| compound | space group | system | method | result | observed |
|---|---|---|---|---|---|
| ordered Ge0.25Si0.75 | Pmm2 | - | HSE06 | calculated minimum direct energy gap 1.221 eV | - |
| Ga4P3N | Cm | +2.4% biaxial strain in the (010) plane, other dimensions held | GFN1-xTB (tight binding) | strain energy E_s 11.85 meV atom⁻¹; average in-plane stress (tensile positive) 3.706 GPa | - |
| TaMoSe4 | P-6m2 | +0.8% uniaxial strain along [11-20] | rev-vdW-DF2 | density of states within about 0.2 eV of the Fermi energy 0.437 states/eV per atom | - |
| InBi2SbSe6 | - | two-dimensional (2D) nanosheet | HSE06@PBE | calculated E_gap 1.19 eV | - |
| W2Ta3C5 | C2/m | biaxially strained by -4.5% in the (001) plane | PET-OMat-S (machine-learned potential) | strain energy E_s 87.23 meV atom⁻¹; average in-plane stress (tensile positive) -31.49 GPa | - |
| tetragonal TiSrO3 | I4/mcm | uniaxial strain ε = -1% along [001] | HSE06+D3(BJ)-ATM | calculated minimum direct energy gap 3.461 eV | unstrained TiSrO3 (I4/mcm): band gap = 3.2 eV (single crystal, 4.2 K, spectroscopic ellipsometry) |
| InGaAsSb | Pmm2 | - | PBE | mean atomic volume 30.1 Å³/atom | - |
| ordered GeS0.5Te0.5 | Pm | biaxially strained by -1% in the (001) plane | PBEsol | strain energy E_s 1.912 meV atom⁻¹; average in-plane stress (tensile positive) -1.186 GPa | - |